Simulation summary

formula & space group & case & lab value & theory & calculated band gap Eg [eV] \\
\hline
BaLu2NiO5 & #71 & - & - & HSE06 & 3.7 \\
K3Cu3P2 & #166 & - & - & HSE06 & 2.1 \\
CaBeSi & #187 & - & - & r2SCAN & 0.0 \\
Ba2BiAt & #194 & - & - & HSE06 & 1.6 \\
V3B4As2 & #164 & - & - & PBE & 0.0 \\
Na2ZnSiTe4 & #125 & - & - & HSEsol & 1.1 \\
HfFe4Si2 & #136 & - & - & PBE & 0.0 \\
SrGa2Se4 & Cccm & - & - & HSE06 & 2.8 \\
Cs2SrHgF6 & #225 & - & - & r2SCAN & 4.0 \\
Ca4SeS3 & #65 & - & - & an optimally tuned hybrid with spin-orbit coupling & 4.0 \\
AgTcO4 (silver pertechnetate) & #141 & - & - & HSE06 & 3.3 \\
Si3O4Br2Cl2 & #82 & - & - & DD-r2SCANH with spin-orbit coupling & 9.1 \\
LiB3O5 & P21 & - & LiB3O5 (Pna21): optical gap = 8.0 eV (single crystal, absorption edge at 155 nm) & r2SCAN & 8.8 \\
LiBe2BO4 & #7 & - & - & HSE06 & 9.3 \\
cubic barium chloride & #225 & - & - & HSE06 & 6.9 \\
KTlTe2 & #82 & - & - & HSE06 & 0.5 \\
Li2NCl2 & #139 & - & - & DD-r2SCANH & 7.8 \\
AgInF4 & #141 & - & - & HSE06 & 2.3 \\
SeOBr2 (selenium oxybromide) & #19 & - & - & HSE06 & 3.5 \\
BaSi2O5 (barium disilicate) & #62 & - & - & HSE06 & 6.6 \\
LuMg2RuO6 & P1 & - & - & r2SCAN & 1.4 \\
BOF (boron oxyfluoride) & #31 & - & - & HSE06+D3 & 11.2 \\
Li5CSe2 & #12 & - & - & HSE06 & 3.6 \\
Ni4ZnGaP2 & #6 & nonmagnetic calculation & - & r2SCAN & 0.0 \\
Li6Cd3As4 & #160 & - & - & r2SCAN & 0.7 \\
NaBaPtH3 & P63/mmc & - & - & HSE06 & 1.9 \\
MgSiF6 & R-3 & - & - & DD-r2SCANH & 15.1 \\
NiPtZn2 & #62 & - & - & r2SCAN+rVV10 & 0.0 \\
Cd3B2O4F4 & #5 & - & - & HSE06 & 4.7 \\
β-lutetium pyrosilicate & - & - & optical gap = 7.15 eV (10 K, exciton peak in synchrotron VUV luminescence excitation) & HSE06 & 6.5 \\
La2MgZrO6 & #225 & - & - & G0W0 with spin-orbit coupling & 4.5 \\
Ba2GeS4 & Pnma & - & - & r2SCAN+rVV10 & 2.7 \\